First-principles data

monoclinic PbSnS₄ (P2₁/c, #14); PET-OMat-S (machine-learned potential); cell volume per atom: 27.5 A^3/atom
monoclinic RbSiH₃ (P2₁/m, #11); LDA; lowest q = 0 optical phonon frequency ν_opt (minus sign if imaginary): 51.00 cm-1
trigonal In₃PSb₂ (P3m1, #156); rev-vdW-DF2; cell volume per atom: 32.4 A^3/atom
monoclinic Ni₄Ti₂ZrHfGe₄ (Pm, #6), +2.25% shear strain between [010] and [001]; N12-SX; calculated Eg (direct): 0.747 eV
triclinic CdMgS₂ (P1, #1); PBEsol; calculated energy band gap: 1.89 eV
tetragonal MoLaGeN (P4/nmm, #129); PBEsol; cell volume per atom: 17.2 A^3/atom
SrTa2Pt2 (I4/mmm); PBEsol; basal-plane resistivity scaling figure of merit (ρ0λ): 17.50 10⁻¹⁶ Ω m²; out-of-plane (c-axis) ρλ product: 14.92 10⁻¹⁶ Ω m²; ν (Hill average): 0.331; longitudinal sound velocity vl (polycrystalline): 3.832 km s⁻¹; polycrystalline shear wave velocity: 1.928 km s⁻¹; Debye temperature from elastic constants: 231.2 K
monoclinic Pt₂Sn₂S₄Te₃Se (Cm, #8); HSE06+D3(BJ); calculated energy band gap: 0.86 eV
tetragonal CuNa₄KO₂Se (P4/mmm, #123), -3% uniaxial strain along [001]; N12; strain energy: 5.455 meV per atom; σ (uniaxial, tension positive): -2.951 GPa
tetragonal InHg₂CuSe₄ (I-42m, #121), on the lattice of CuHg2GaSe4; r2SCAN; calculated energy band gap: 0.00 eV
cubic PtRuZrSc (F-43m, #216); MS2; cell volume per atom: 17.3 A^3/atom
Al6PAs2Sb3 (P3m1); r2SCAN; lowest q = 0 optical phonon frequency ν_opt (minus sign if imaginary): 37.54 cm-1; average lattice thermal conductivity at room temperature: 28.07 W/m·K; lattice contribution to the thermal conductivity normal to the c axis at room temperature: 34.02 W/m·K; mean phonon thermal conductivity κph at room temperature, excluding phonon-isotope scattering: 28.48 W/m·K
monoclinic Bi₅Al₂Ga₃ (C2, #5); LDA; calculated energy band gap: 0.00 eV
tetragonal Au₂Ca₂SeTeF₂ (P4mm, #99); vdW-DF; hole conductivity effective mass (directional harmonic mean): 0.822 m_e
orthorhombic Sr₂OI₂ (Ibam, #72), +1% biaxial strain in the (100) plane; HSEsol+SOC; calculated energy band gap: 4.02 eV
B4 MgSe, +2% biaxial strain in the (0001) plane; r2SCAN; strain energy: 5.349 meV per atom; mean in-plane stress σ∥ (positive = tensile): 1.591 GPa
trigonal Sc₃As₂S (P-3m1, #164), +1.2% biaxial strain in the (0001) plane; MS0; mean density of states in a window of roughly ±0.2 eV centred on EF: 0.293 states/eV per atom; strain energy: 2.216 meV per atom; mean in-plane stress σ∥ (positive = tensile): 1.996 GPa
beta-Mg₂Si, +3% biaxial strain in the (110) plane; PBEsol; cell volume per atom: 22.1 A^3/atom [experimental value: unstrained Mg2Si (Fm-3m): volume = 21.22 Å³/atom (diffraction)]
monoclinic VAlO₄ (C2/m, #12); HSE12; cell volume per atom: 10.5 A^3/atom
Ti4Zn (I4/mmm), -1.2% biaxial strain in the (100) plane; PBEsol; lowest q = 0 optical phonon frequency ν_opt (minus sign if imaginary): 109.1 cm-1
tetragonal Pt₃YP (I4mm, #107); PBEsol; mean density of states in a window of roughly ±0.2 eV centred on EF: 0.363 states/eV per atom; shear modulus (VRH average): 70.30 GPa; modulus of elasticity (Hill average): 187.9 GPa; elastic stiffness constant C11: 249.2 GPa; elastic stiffness constant C12: 167.2 GPa; elastic stiffness constant C13: 141.3 GPa
Cd3Hg2Zn3S8 (P3m1), at 4.5 GPa; PET-MAD-S 1.6+D3(BJ) (machine-learned potential); cell volume per atom: 21.5 A^3/atom
tetragonal Bi₂Na₂O₂SSe (P4mm, #99), -1.5% uniaxial strain along [001]; r2SCAN (remark: without LO-TO splitting); top zone-centre optical mode: 448 cm-1
triclinic Cd₂Mg₂Se₂TeS (P1, #1); PBEsol; longitudinal sound velocity vl (polycrystalline): 3.918 km s⁻¹; polycrystalline shear wave velocity: 1.832 km s⁻¹; Debye temperature from elastic constants: 203.1 K